Simulation summary

When Cu2ZnZrS4 (space group I-42m) is calculated with PBEsol, the calculated band gap is 1.1 eV.

When tetragonal Zr2SrBaO6 (space group I-42m) is calculated with LDA (VWN), the calculated band gap is 3.4 eV.

When orthorhombic AlGaN2 (space group Pmn21) is calculated with LDA, the calculated band gap is 3.0 eV.

When orthorhombic MoW2Si6 (space group C222) ((100)-plane biaxial strain: +2.4%, cell clamped out of plane) is calculated with r2SCANh, the calculated band gap is 0.5 eV.

We ran r2SCAN on tetragonal WSnYbO6 (space group P4mm) (at 6 GPa) and found that its calculated band gap is 0.0 eV.

We ran vdW-DF-cx on trigonal SbVS4 (space group P3m1) ((0001)-plane biaxial strain: -3%, cell clamped out of plane) and found that its calculated band gap is 0.0 eV.

We ran GLLB-SC on tetragonal Zn2SSe (space group P-4m2) (ε = -1.5% along [100], all other strain components zero) and found that its calculated band gap is 2.9 eV.

When orthorhombic PbZrO3 (lead zirconium oxide) (space group Amm2) (+1.5% equibiaxial strain in (100)) is calculated with HSE06@PBE, the calculated band gap is 3.7 eV.

We ran PBE on monoclinic Ru3W (space group P2/m) (at the lattice parameters of WMo3) and found that its calculated band gap is 0.0 eV.

When trigonal ScGe2SbTe5 (space group P3m1) is calculated with GLLB-SC, the calculated band gap is 0.7 eV.

We ran HSE06+D3(BJ) on zinc-blende gallium bismide and found that its calculated band gap is 0.0 eV.

When a sheet of SnTiS4 is calculated with PW91, the calculated band gap is 0.0 eV.

When tetragonal Cu2Ir (space group I4/mmm) is calculated with AM05, the calculated band gap is 0.0 eV.

We ran HSE06 on hexagonal Cr2CO (space group P-6m2) (remark: doubtful) and found that its calculated band gap is 0.0 eV.

When trigonal Sn3SeTe2 (space group P-3m1) (at 1 GPa) is calculated with r2SCAN, the calculated band gap is 0.0 eV.

When unstrained SrKCO3F (P-6m2) is measured, the optical gap is 6.36 eV (single crystal, UV transmission cut-off wavelength). When hexagonal SrKCO3F (space group P-6m2) (-1% equibiaxial strain in (0001)) is calculated with HSE06@PBE, the calculated band gap is 5.9 eV.